{"formula": "rock-salt magnesia", "xc": "PBE+D3(BJ)", "atomic volume [A^3/atom]": 9.3, "measured": "volume = 9.34 Å³/atom (296 K, diffraction)"}
{"formula": "trigonal RhCu", "sg": "No. 156", "xc": "DFT-PBE", "basal-plane ρλ [10⁻¹⁶ Ω m²]": 6.625, "ρλ along the c-axis [10⁻¹⁶ Ω m²]": 8.699}
{"formula": "B2 cobalt aluminide", "sg": "No. 221", "case": "+1.6% biaxial strain in the (001) plane, other dimensions held", "xc": "DFT-PBE", "DOS near EF (about ±0.2 eV) [states/eV per atom]": 0.483, "mean magnitude of the group velocity on the Fermi surface [10⁵ m/s]": 2.963, "ħω_p (directional average) [eV]": 3.885, "basal-plane Drude plasma energy ħω_p [eV]": 3.912, "intraband plasma frequency ωp (E ∥ c) [eV]": 3.830, "bulk resistivity × MFP, directional mean [10⁻¹⁶ Ω m²]": 17.29}
{"formula": "Y3Ag2Ir", "sg": "P-3m1", "xc": "DFT-PBEsol", "atomic volume [A^3/atom]": 21.5}
{"formula": "C54 TiSi2", "sg": "Fddd", "case": "at 4 GPa", "xc": "DFT-PBE", "DOS near EF (about ±0.2 eV) [states/eV per atom]": 0.366}
{"formula": "trigonal Al2BAs3", "sg": "No. 156", "xc": "PBEsol+D3(BJ)", "calculated electronic band gap [eV]": 0.46}
{"formula": "cubic Laves phase LuAl2", "xc": "DFT-PBE", "DOS near EF (about ±0.2 eV) [states/eV per atom]": 0.589}
{"formula": "α-bismuth", "xc": "PET-OMAD-S (machine-learned potential)", "incompressibility [GPa]": 34, "measured": "bulk modulus = 30 GPa"}
{"formula": "rhombohedral ScRh", "sg": "No. 166", "xc": "DFT-PBEsol", "G_VRH [GPa]": 61.79, "polycrystalline Young's modulus (Hill) [GPa]": 163.6, "elastic tensor component C11 [GPa]": 237.4, "elastic tensor component C12 [GPa]": 112.8, "elastic tensor component C13 [GPa]": 113.1, "elastic tensor component C33 [GPa]": 236.7}
{"formula": "tetragonal GaAu", "sg": "No. 129", "xc": "DFT-PBE", "DOS near EF (about ±0.2 eV) [states/eV per atom]": 0.300}
{"formula": "orthorhombic BN (boron nitride)", "sg": "No. 42", "case": "+1.5% biaxial strain in the (010) plane", "xc": "mBJ", "calculated direct band gap [eV]": 6.221, "measured": "BN (hexagonal (layered), P63/mmc): smallest direct gap = 6.42 eV (film, 300 K, photocurrent excitation spectroscopy)"}
{"formula": "hexagonal zinc telluride", "sg": "No. 186", "case": "-3.6% biaxial strain in the (0001) plane", "xc": "DFT-PBEsol", "unit-cell parameter a [Å]": 4.126, "length of lattice vector c [Å]": 7.194, "crystallographic density Dx [g cm⁻³]": 6.042, "mean nearest-neighbour distance [Å]": 2.578, "minimum first-shell coordination distance d_min of Te [Å]": 2.578, "first-shell Te bond distance (max.) [Å]": 2.612, "measured": "unstrained ZnTe (wurtzite, P63mc): a = 4.31, c = 7.09 Å (298 K); unstrained ZnTe (zincblende, F-43m): density = 5.7 g/cm³"}